Computed values

tetragonal RbClO4 (#82) by r²SCAN+rVV10 => V/N 16 Å³/atom; vs measured: RbClO4 (Pnma): volume 16.82 Å³/atom (diffraction)
tetragonal CaFe2P4 (#139) by DFT-r2SCAN => V/N 16 Å³/atom